Highest zone-center phonon (calculated without LO-TO splitting): calculated and measured

thenardite (Na2SO4). Measurements give 1154 cm⁻¹ (thenardite, Raman spectroscopy). Calculations give 1101 cm⁻¹ with DFT-PBEsol, 1153 cm⁻¹ with r2SCAN+rVV10, 1092 cm⁻¹ with PBE+D3(BJ) and 1150 cm⁻¹ with DFT (r2SCAN).

wolframite InTaO4. Experiment gives 829 cm⁻¹ (powder, Raman scattering). Calculations give 831 cm⁻¹ with hybrid DFT (HSE06), 820.4 cm⁻¹ with DFT (r2SCAN), 796.1 cm⁻¹ with PET-OMAD-S (machine-learned potential), 803.9 cm⁻¹ with DFT-PBEsol and 779.5 cm⁻¹ with DFT-PBE.

zinc-blende ZnTe. Experiment gives 177 cm⁻¹ (zinc blende, single crystal, 300 K, off-resonance Raman) and 176.8 cm⁻¹ (inelastic neutron scattering at room temperature). Calculations give 191.7 cm⁻¹ with DFT (LDA), 182.1 cm⁻¹ with DFT-PBEsol, 190 cm⁻¹ with HSE06+D3, 174 cm⁻¹ with hybrid DFT (HSE06) and 175 cm⁻¹ with PBE0.

perovskite KZnF3 (Pm-3m). Measurements give 408 cm⁻¹ (at room temperature, by infrared reflectivity, on a single crystal) and 408.1 cm⁻¹ (single crystal, infrared reflectivity at room temperature). Calculations give 467.5 cm⁻¹ with DFT (LDA), 422.1 cm⁻¹ with DFT-PBEsol, 425 cm⁻¹ with DFT (r2SCAN), 415 cm⁻¹ with PET-OMAD-S (machine-learned potential) and 386.3 cm⁻¹ with DFT-PBE.